{"compound": "xenotime yttrium orthophosphate", "space_group": "I41/amd", "system": "cell parameters taken from LuPO4", "method": "GGA-PBEsol", "nearest-neighbor distance averaged over all atoms [Å]": 1.660, "mean Y-site bond distance (CN = 8) [Å]": 2.302}
{"compound": "V3TiO8", "space_group": "Immm", "method": "HSE", "largest single-site spin moment (m_max) [μB]": 0.838}
{"compound": "stannic oxide", "space_group": "P21", "method": "GGA-PBEsol", "mean Sn-site bond distance (CN = 4) [Å]": 1.949}
{"compound": "B20 cobalt monosilicide", "method": "MACE-MPA-0 (machine-learned potential)", "K_0 [GPa]": 254, "observed": "bulk modulus = 207 GPa"}
{"compound": "GeSiO4", "space_group": "P21", "method": "HSEsol", "calculated minimum direct band gap [eV]": 6.446}
{"compound": "rocksalt gallium(III) nitride", "method": "GGA-PBEsol", "K_0 [GPa]": 232, "observed": "bulk modulus = 208 GPa (NaCl type, bulk material, high-pressure phase, high-pressure X-ray diffraction)"}
{"compound": "Fe3AlH", "space_group": "Pm-3m", "system": "-2.4% uniaxial strain along [110], other dimensions held", "method": "GGA-PBEsol", "nearest-neighbor distance averaged over all atoms [Å]": 1.943, "min. Al–1NN distance [Å]": 2.508, "longest Al bond length in the first coordination shell [Å]": 2.570}
{"compound": "Ca6P3Br2Cl", "space_group": "P31m", "method": "GGA-PBEsol", "ΔH_f [eV/atom]": -1.61}
{"compound": "Hg2CdMgTe4", "space_group": "Pmm2", "method": "r²SCAN", "cell volume per atom [A^3/atom]": 35.0}
{"compound": "NiPtFeMn", "space_group": "Pmmm", "system": "biaxial ε_∥ = -2.4%, (001) plane", "method": "DFT-LDA", "DOS near E_F (about ±0.4 eV) [states/eV per atom]": 0.994, "largest single-site spin moment (m_max) [μB]": 2.907}
{"compound": "SnAl2Ga2O8", "space_group": "C2/m", "system": "[001] axis strained uniaxially by +3%", "method": "GGA-PBE", "effective mass of electrons [mₑ]": 0.31}
{"compound": "orthorhombic zinc silicon nitride", "system": "(010) plane strained biaxially by +2%, remaining dimensions unchanged", "method": "HSE06@PBE", "calculated E_g [eV]": 4.31}
{"compound": "RbLaCuO3", "space_group": "Imm2", "method": "GGA-PBE", "remark": "doubtful: it includes the strain energy of another functional's geometry", "ΔH_f [eV/atom]": -1.75}
{"compound": "GeSi3O8", "space_group": "Cmmm", "system": "biaxial ε_∥ = +0.8%, (001) plane", "method": "GGA-PBEsol", "cell volume per atom [A^3/atom]": 8.3}
{"compound": "hexagonal VBaSe3", "system": "ferromagnetic (0001) planes stacked antiferromagnetically", "method": "GGA-PBE", "cell volume per atom [A^3/atom]": 25.2, "observed": "VBaSe3 (P63/mmc): volume = 24.87 Å³/atom (diffraction)"}
{"compound": "Mn3Co3Sn2", "space_group": "P4mm", "method": "GGA-PBE", "remark": "not the ground state", "cell volume per atom [A^3/atom]": 14.1}
{"compound": "Hf2S3Se", "system": "nanosheet", "method": "GGA-PBEsol", "E_vac − E_VBM [eV]": 5.92}
{"compound": "BN", "space_group": "F-43m", "system": "at 3 GPa", "method": "MS2", "effective mass of electrons [mₑ]": 0.37}
{"compound": "β-FeB", "space_group": "Pnma", "system": "-1% biaxial strain in the (001) plane", "method": "MACE-MPA-0 (machine-learned potential)", "cell volume per atom [A^3/atom]": 7.7, "observed": "unstrained FeB (Pnma): volume = 8.23 Å³/atom (300 K, diffraction)"}
{"compound": "simple cubic elemental bismuth", "space_group": "Pm-3m", "method": "r²SCAN", "DOS near E_F (about ±0.2 eV) [states/eV per atom]": 0.549}
{"compound": "Mo3WTe8", "space_group": "Imm2", "system": "[010] axis strained uniaxially by -1.2%", "method": "rev-vdW-DF2", "lattice parameter along the a axis [Å]": 3.539, "unit cell dimension b [Å]": 27.80, "c-axis lattice parameter [Å]": 6.129, "volumetric mass density [g cm⁻³]": 8.221, "nearest-neighbor distance averaged over all atoms [Å]": 2.731, "min. W–1NN distance [Å]": 2.732}
{"compound": "MgAl2CGe", "space_group": "P3m1", "system": "+2.4% uniaxial strain along [0001]", "method": "DFT-LDA", "DOS near E_F (about ±0.2 eV) [states/eV per atom]": 0.208, "total energy per atom referenced to zero strain [meV/atom]": 2.854, "uniaxial tensile stress (negative in compression) [GPa]": 1.868}
{"compound": "silicon dioxide", "space_group": "P6222", "system": "biaxial ε_∥ = -2%, (0001) plane", "method": "PBE+D3(BJ)", "cell volume per atom [A^3/atom]": 13.5, "observed": "unstrained SiO2 (P6222): volume = 13.23 Å³/atom (diffraction)"}
{"compound": "ZnMgGe2O6", "space_group": "R3", "system": "[11-20] axis strained uniaxially by -1.6%", "method": "GGA-PBEsol", "calculated E_g [eV]": 2.97}